Calculated properties

According to r2SCAN, ordered SnS₀.₂Te₀.₈ (I4/mmm, no. 139) (remark: doubtful: it includes the strain energy of another functional's geometry) has a formation energy from the elements of -0.26 eV/atom.
At the HSEsol level, In3Ga2AlP6 (Cm) (on the lattice of In3Ga2AlAs6) shows a calculated minimum direct band gap of 0.873 eV.
At the PBE level, Nb2WVO8 (C2/m) (+1.6% biaxial strain in the (100) plane) (remark: not the ground state) shows a magnetic moment of 0.19 μB/atom.
According to SevenNet-l3i5 (machine-learned potential), TaVO5 (C2/m) has a V/N of 13.1 Å^3/atom. Experimentally, TaVO5 (Pnma) has a volume of 16.19 Å³/atom (diffraction).
According to LDA, MnVO₄ (Cmmm, no. 65) has a magnetic moment of 0.45 μB/atom.
At the PBEsol level, ZnMnO3 (I4/mcm) (remark: without LO-TO splitting) shows a highest-frequency Γ mode without LO–TO splitting of 919 cm^-1.
At the r2SCAN level, alpha-PbO2-type SnO₂ (Pbcn, no. 60) (uniaxial [100] strain of -1.5%) (remark: without LO-TO splitting) shows a highest-frequency Γ mode without LO–TO splitting of 747 cm^-1. When unstrained SnO2 (rutile, P42/mnm) is measured, the highest zone-centre phonon is 777 cm⁻¹ (single crystal, B2g mode).
According to PBEsol, K₄PtNiH₄ (P4/mmm, no. 123) has a formation energy from the elements of -0.13 eV/atom.
At the r2SCAN level, Ta₃VO₁₀ (Pm, no. 6) ((100)-plane biaxial strain: -1.5%) shows an energy relative to the unstrained structure of 8.385 meV atom⁻¹ and an average in-plane stress (tensile positive) of -6.688 GPa.
At the PBEsol level, FeSO4 (Pnma) (+2% uniaxial strain along [001]) shows a d_max from S to its first coordination shell of 1.512 Å and an average transverse strain of -0.580 %.
According to HSE06, a nanosheet of Zr₂WVSe₈ has a magnetic moment of 0.10 μB/atom.
At the LDA level, rhombohedral CrCl3 (R-3) shows a calculated band gap of 1.54 eV. In the lab, CrCl3 (R-3) shows an optical gap of 1.76 eV (single crystal, low-temperature absorbance).